First-principles data

With hybrid DFT (HSE06), we obtain for Ge3S2Se (space group P-3m1, no. 164) (remark: doubtful: the step to a band edge, which was taken from another method's bands, may not hold here) a calculated band gap of 0.00 eV. Calculations on NaSbTe2 (space group P3m1) with LAK yield a calculated band gap of 0.48 eV. As measured, NaSbTe2 (alloy, Fm-3m) has a band gap of 0.47 eV. Calculations on Na4O4Si (space group P-1, no. 2) (under uniaxial strain of -1% in the [010] direction) with DFT (PBE) yield a calculated band gap of 3.22 eV. Calculations on AuNi2Sn (space group F-43m, no. 216) with WC yield a calculated band gap of 0.00 eV. With HSE06@PBE, we obtain for CaSe4Zn3 (space group Amm2, no. 38) a calculated band gap of 2.17 eV. Calculations on HfN8Si4Zr (space group Pm, no. 6) with r2SCAN+rVV10 yield a calculated band gap of 2.64 eV. Calculations on MgInNH2 (space group P-6m2) with TPSS yield a calculated band gap of 0.00 eV. Calculations on 2H-S2Sn (under uniaxial strain of -1% in the [11-20] direction) with GW (G0W0@PBE) yield a calculated band gap of 1.96 eV. Measurements on unstrained S2Sn (hexagonal, P-3m1) find a band gap of 2.3 eV. Calculations on AsNbO4 (space group Pmn2_1, no. 31) (under uniaxial strain of +2.4% in the [001] direction) with HSE06@PBE yield a calculated band gap of 4.12 eV. With PBE0@PBE, we obtain for LiNaSe (space group F-43m, no. 216) (ε_biax = -2.25% in the (001) plane, all other strains zero) a calculated band gap of 4.19 eV. Calculations on P2W (space group C2/m, no. 12) ((010) in-plane biaxial strain of +1%) with LAK yield a calculated band gap of 0.00 eV. Measurements on unstrained P2W (Cmc21) find a band gap of 0 eV (a metal, no gap). With HSE06@PBE, we obtain for MgSe2Zn (space group R3m, no. 160) (under 1.5 GPa) a calculated band gap of 2.75 eV.